crystal  symmetry  case  method  remark  result  experiment
WTiO4  Pnna  -  PBEsol  -  density 8.421 g/cm³; mean distance to the nearest neighbour 1.954 Å; lattice constant a 4.890 Å; lattice constant b 9.448 Å; lattice constant c 5.049 Å; mean distance from the Ti site to its 4 nearest neighbours 1.948 Å  -
ZrTiSnS6  R-3  R-3 order with 100% unlike pairs  PET-OMAD-S+D3(BJ) (machine-learned potential)  doubtful: it relaxed to a cell whose proportions differ from the given one's by over 8%  shear modulus (Hill average) 29.45 GPa; Young's modulus (Hill average) 73.33 GPa; highest zone-centre vibration of the computed cell 369.9 cm⁻¹; energy relative to the R3 order -0.410 meV/atom; Poisson's ratio (Hill average) 0.245  -
Ag2 Nb1 O4 Tl1  I-42m  -  PBEsol  -  mean electron mass 0.63 electron masses  -
Al1 In4 P2 Sb3  C2  -  PET-OMat-S (machine-learned potential)  -  energy of formation 0.09 eV per atom  -
Al1 Ga1 In1 N3  Pmm2  ordered, space group Pmm2, 20% unlike pairs  HSE06  -  computed band gap 1.96 eV  -
RhPdAs  P4/nmm  -  PBEsol  -  density of states within about 0.2 eV of the Fermi level 0.147 states/eV per atom; shear modulus (Hill average) 29.76 GPa; Young's modulus (Hill average) 84.68 GPa; elastic constant C11 237.8 GPa; elastic constant C12 146.0 GPa; elastic constant C13 138.8 GPa  -
Ni1 Pd2 Sn4  Cm  -  r²SCAN  -  lattice constant a 12.63 Å; lattice constant b 4.171 Å; lattice constant c 5.412 Å; density 8.983 g/cm³; mean distance to the nearest neighbour 2.688 Å; β of the conventional cell 104.5 °  -
Ge2Bi2S5  P3m1  P3m1 order with 21% unlike pairs  AK13  -  computed band gap 0.00 eV  -
Li2S (lithium sulfide)  P63/mmc  -  PBEsol+D3(BJ)  -  volume 14.8 Å³ per atom  Li2S (Fm-3m): volume = 15.62 Å³/atom (diffraction)
Cr1 Na3 O4  I-42m  -  TASK  -  density of states within about 0.2 eV of the Fermi level 0.516 states/eV per atom; spin polarisation near the Fermi level 100 %; largest spin moment on one atom 1.069 μB  -
Al4 Co5 Cu1  P4/mmm  under 5 GPa pressure  PBEsol+SOC  -  density of states within about 0.2 eV of the Fermi level 0.679 states/eV per atom; largest spin moment on one atom 0.383 μB; largest orbital moment on one atom, in size 0.019 μB  -
Cd1 Cu2 Se1 Sn1 Te3  Cm  -3% strain along the [100] axis, no transverse cell relaxation  HSE06  -  computed band gap 0.61 eV  -